Computed values

FeB$_{31}$N$_{32}$ (space group C2) was studied in r2SCAN+rVV10, where its volume equals 9.0 Å³ per atom.
Within DFT (r2SCAN), Pr$_{17}$Dy$_{6}$LuO$_{36}$ (space group P1) is found to have a volume of 16.9 Å³ per atom.
Experiment gives NaNb3O8 (Pmmn) a volume of 14.05 Å³/atom (diffraction). Within DFT (r2SCAN), NaNb$_{3}$O$_{8}$ (space group P2$_{1}$/m) (spin-restricted) is found to have a volume of 15.5 Å³ per atom.
CrNi31 (space group I4/mmm) was studied in DFT (r2SCAN), where its volume equals 10.6 Å³ per atom.
Zn$_{2}$Mn$_{3}$O$_{8}$ (space group P4$_{3}$32) was studied in r2SCAN+U, where its volume equals 10.5 Å³ per atom.
Measurements on CdGa2Se4 (I-4) find a volume of 25.28 Å³/atom (diffraction). defect chalcopyrite CdGa$_{2}$Se$_{4}$ (space group I$\bar{4}$) was studied in DFT (r2SCAN), where its volume equals 26.1 Å³ per atom.
Within r2SCAN+rVV10, In$_{2}$SiSe (space group I$\bar{4}$2d) is found to have a volume of 28.6 Å³ per atom.
Ag2MoBr6 (space group P-31c) was studied in r2SCAN+rVV10, where its volume equals 26.8 Å³ per atom.